Calculated properties

MnP-type nickel monosilicide (Pnma, No. 62), +2% biaxial strain in the (001) plane / r2SCAN / volume 12 Å³/atom; vs experimental value: unstrained NiSi (Pnma): volume 12.15 Å³/atom (diffraction)
2H-WSSe / rev-vdW-DF2 / volume 19 Å³/atom
Bi4S3Te3 (R3m) / PBE+D3(BJ) / calculated smallest direct gap 0.300 eV; vs experimental value: Bi2Te1.5S1.5 (alloy, R-3m): band gap 0.2 eV (ARPES at 10-80 K)
NbAl (P-6m2, No. 187) / PBEsol (remark: without LO-TO splitting) / highest zone-center phonon frequency 341 cm-1
Ti7C3N4 (I4mm, No. 107), at 1.5 GPa / PET-MAD-S 1.6 (machine-learned potential) / volume 10 Å³/atom
In2Ga2SiO8 (C2/m, No. 12) / MACE-MPA-0 (machine-learned potential) (remark: without LO-TO splitting) / highest zone-center phonon frequency 835 cm-1
GeBi2In2Te7 (P-3m1, No. 164) / rev-vdW-DF2 / lattice constant a 4.341 Å / lattice constant c 23.48 Å / density 6.993 g/cm³ / mean distance to the nearest neighbour 3.016 Å
alpha-Ga2O3 (R-3c) / vdW-DF-cx / hole mass (harmonic mean over directions) 1.374 m_e
Pb2SnTiO6 (Pmm2, No. 25) / HSE06 / calculated smallest direct gap 3.432 eV
ordered AlP0.5As0.25Sb0.25 (Pmm2, No. 25), +1.5% uniaxial strain along [100] / PBE / volume 24 Å³/atom
TiMoTe4 (C2/m), -1% uniaxial strain along [010] / rev-vdW-DF2 / density of states within about 0.4 eV of the Fermi level 0.742 states/eV per atom / energy relative to the unstrained cell 0.720 meV/atom / uniaxial stress, positive in tension -0.694 GPa
lead hafnium oxide (P4mm, No. 99) / PBEsol / density 10.28 g/cm³ / mean distance to the nearest neighbour 2.134 Å / lattice constant a 4.097 Å / lattice constant c 4.172 Å / shortest distance from Pb to another atom 2.572 Å
γ-copper monobromide (F-43m, No. 216) / HSEsol / calculated band gap 2.0 eV; vs experimental value: band gap 2.96 eV (sphalerite, 298 K)
ordered Zr0.5Hf0.5Si2 (F222, No. 22) / PET-OMat-S (machine-learned potential) / shear modulus (Hill average) 83.93 GPa / Young's modulus (Hill average) 205.3 GPa
ordered Zr0.5Hf0.5GeSi (C2, No. 5), -2.25% uniaxial strain along [001] / PET-MAD-S 1.6 (machine-learned potential) / volume 17 Å³/atom
Ta5SbAs3 (Cm, No. 8), -1% biaxial strain in the (001) plane / CHGNet 0.3.0 (machine-learned potential) / volume 19 Å³/atom
KNaNiF4 (Fmm2, No. 42) / PET-OMat-S (machine-learned potential) / volume 15 Å³/atom
ScGaMgO4 (R3m, No. 160) / r2SCAN (remark: doubtful) / hole mass (harmonic mean over directions) 1.447 m_e
trigonal trimagnesium dibismuthide / PET-OMAD-S (machine-learned potential) / bulk modulus 39 GPa; vs experimental value: bulk modulus 37 GPa (trigonal CaAl2Si2-type, 300 K, equation of state fit to powder XRD)
α-anhydrous cadmium sulfate (Pmn21, No. 31), +1.5% biaxial strain in the (001) plane / PBE0@PBE / calculated band gap 5.6 eV
Na2PtO6 (R-3, No. 148), at 3 GPa / PBEsol / calculated smallest direct gap 1.414 eV
NbSi6C7 (R3m, No. 160) / r2SCAN / density of states within about 0.4 eV of the Fermi level 0.135 states/eV per atom
RhIrO4 (Cmmm), -2% biaxial strain in the (100) plane / PET-MAD-S 1.6 (machine-learned potential) / energy relative to the unstrained cell 17.12 meV/atom / mean in-plane stress, positive in tension -13.64 GPa
HfZrTi4N6 (C2, No. 5), +3.38% shear strain between [001] and [010] / PBEsol / density of states within about 0.4 eV of the Fermi level 0.405 states/eV per atom / energy relative to the unstrained cell 6.238 meV/atom / shear stress 6.004 GPa